First-principles data

Crystal; Space group; Case; Theory; Volume [Å³ per atom]; observed
ThCu2Ge2; I4/mmm; -; r2SCAN meta-GGA; 17.5; -
laffittite (HgAgAsS3); -; ε_biax = +1.6% in the (010) plane; SevenNet-0 (machine-learned potential); 24.4; unstrained HgAgAsS3 (Cc): volume 21.86 Å³/atom (diffraction)
ordered Mg0.5Zn0.5O; P3m1; ε_biax = -0.8% in the (0001) plane; DFT (PBE); 12.2; -
ZnPtCd2; P4/mmm; -; MACE-MPA-0 (machine-learned potential); 18.3; -